Computed values

At the GFN1-xTB (tight binding) level, InAlP2 (space group P-4m2) (+1% biaxial strain in the (001) plane) shows an energy relative to the unstrained cell of 1.237 meV/atom and a mean in-plane stress, positive in tension of 0.824 GPa. At the GGA-PBEsol level, WGeSi (space group Cm) (+1.2% uniaxial strain along [100]) shows a longest distance from Ge to its first shell of neighbours of 2.750 Å and a mean transverse strain of -0.195 %. At the Tersoff (force field) level, cubic gallium monoarsenide shows a bulk modulus of 74 GPa. When it is measured, the bulk modulus is 75.3 GPa (293 K). At the r2SCAN+D3(BJ) level, SiH (space group P-3m1) (-2% biaxial strain in the (0001) plane) shows a lattice constant a of 3.783 Å, a density of 1.549 g/cm³, a mean distance to the nearest neighbour of 1.487 Å, a shortest distance from H to its first shell of neighbours of 1.487 Å and a longest distance from H to its first shell of neighbours of 1.487 Å. Measurements on unstrained SiH (P-3m1) find a = 3.83, c = 5.4 Å (diffraction). According to LAK, titanium trialuminide (space group Pmm2) (remark: doubtful: it includes the strain energy of another functional's geometry) has an energy relative to the C2/m structure of -102.0 meV/atom. According to GGA-PBE, LuH2Cl (space group P6/mmm) has a formation energy of -1.06 eV per atom. At the PBE+D4 level, InGaAl2Sb4 (space group Pm) (remark: doubtful: the gap is so narrow that the bands may be inverted) shows a mean electron effective mass of 0.05 electron masses. At the PET-OMAD-S (machine-learned potential) level, Ti2TaMo3 (space group Cmmm) (+1% biaxial strain in the (001) plane) shows a volume of 15.8 Å³ per atom. At the PET-OMat-S+D3(BJ) (machine-learned potential) level, BiSbSe2I2 (space group Pmn21) shows a shear modulus (Hill average) of 10.51 GPa, a Young's modulus (Hill average) of 27.10 GPa and a Poisson's ratio (Hill average) of 0.289. At the DFT-LDA level, Fe3SSe2 (space group P4/nmm) (+1.6% biaxial strain in the (001) plane, other dimensions held) shows a calculated band gap of 0.00 eV. According to SevenNet-0 (machine-learned potential), ε1-Cu3Ge (space group Pmmn) has a formation energy of -0.01 eV per atom. According to DFT-LDA, Fe3Ni3Se8 (space group C2/m) (-3% biaxial strain in the (001) plane) (remark: doubtful) has an energy relative to the unstrained cell of 19.75 meV/atom.